Simulation summary

| crystal | symmetry | case | method | heat of formation [eV atom⁻¹] | measured |
|---|---|---|---|---|---|
| HfNi2B2 | I4/mmm | - | DFT-r2SCAN | -0.7 | - |
| Zr3Co8Cu | R-3m | - | DFT-r2SCAN | -0.2 | - |
| VWO4 | Pbcn | - | r²SCAN+U+rVV10 | -2.3 | - |
| PdMnAs | Pnma | - | DFT-r2SCAN | -0.4 | - |
| Ca2SrP2 | P-3m1 | - | DFT-r2SCAN | -1.4 | - |
| CoGeAs | P21/c | - | DFT-r2SCAN | -0.1 | - |
| Na2MgSiO4 | Pc | - | DFT-r2SCAN | -2.7 | - |
| Mn3Rb2S4 | Ibam | - | DFT-r2SCAN | -1.3 | - |
| Ca2BaN2 | P-3m1 | - | r²SCAN+rVV10 | -0.8 | - |
| fluorite-type MnF2 | - | - | r²SCAN+U | -2.9 | MnF2 (P42/mnm): formation enthalpy -190 kcal/mol (298 K) |
| Zn7Mo | Fm-3m | - | DFT-r2SCAN | 0.0 | - |
| changchengite (IrBiS) | - | - | DFT-HSE06 | -0.4 | - |
| CoTeO3 | Pnma | - | DFT-HSE06 | -1.2 | - |
| CaCu5-type Ni5Y | - | - | DFT-r2SCAN | -0.3 | formation enthalpy -204.6 kJ/mol (298 K, experimental value quoted from Pasturel et al.) |
| GaCoFeV | F-43m | - | DFT-r2SCAN | -0.2 | - |
| Na2GeTe4 | P21/c | - | HSEsol | -0.5 | - |
| Na3AlAs2 | Ibam | - | DFT-r2SCAN | -0.7 | - |
| CoSeO3·H2O | P21/c | - | r²SCAN+U+rVV10 | -1.1 | - |
| Co3Fe2Mn | P4/mmm | - | DFT-r2SCAN | -0.2 | - |
| FeBaO3 | P4/mbm | - | DFT-r2SCAN | -2.2 | - |
| WZn3N4 | Pmn21 | - | DFT-r2SCAN | -0.4 | - |
| B20 RuGe | P213 | - | DFT-r2SCAN | -0.3 | - |
| Ti3Mn2O8 | R-3m | - | DFT-HSE06 | -2.8 | - |
| V2Mg5O10 | P21/m | no spin | r²SCAN+U+rVV10 | -2.8 | - |